Simulation summary

1. wurtzite BP (P63mc), +1% biaxial strain in the (0001) plane: PET-OMat-S (machine-learned potential) (remark: without LO-TO splitting) highest zone-center phonon frequency 782 cm-1; vs experimental value: unstrained BP (zinc blende, F-43m): highest zone-centre phonon = 794 cm⁻¹ (300 K, Raman scattering)
2. AuAsZr<sub>2</sub>O<sub>6</sub> (P4/mmm): MACE-MPA-0 (machine-learned potential) lowest optical phonon at the zone centre (negative if imaginary) -296.1 cm⁻¹
3. rubidium tantalate (R3m): GW (G0W0 from PBE) computed smallest direct gap 4.461 eV
4. ZrSnGeSi3N8 (R3m), +2.4% uniaxial strain along [0001]: PBEsol hole mass (harmonic mean over directions) 0.350 m_e, energy relative to the unstrained cell 5.471 meV/atom, uniaxial stress, positive in tension 6.821 GPa
5. CoFeNi (P3m1): EAM (force field) shear modulus (Hill average) 55.82 GPa, Young's modulus (Hill average) 149.6 GPa, elastic constant C11 274.1 GPa, elastic constant C12 114.7 GPa, elastic constant C13 82.63 GPa, elastic constant C33 298.0 GPa; vs experimental value: CoFeNi (Fm-3m): shear modulus = 60 GPa (polycrystal), Young's modulus = 162 GPa (polycrystal)
6. Mg₃SSeTe (P3m1): PW91 (remark: without LO-TO splitting) highest zone-center phonon frequency 345 cm-1
7. MnCoNi (P3m1): PBEsol (remark: doubtful) density 9.411 g/cm³, mean distance to the nearest neighbour 2.384 Å, lattice constant a 2.426 Å, lattice constant c 5.975 Å, mean distance from the Co site to its 12 nearest neighbours 2.424 Å
8. strontium hafnate (P4/mmm), in the SrRuO<sub>3</sub> lattice: PBE mean distance to the nearest neighbour 2.141 Å, mean distance from the Hf site to its 6 nearest neighbours 1.984 Å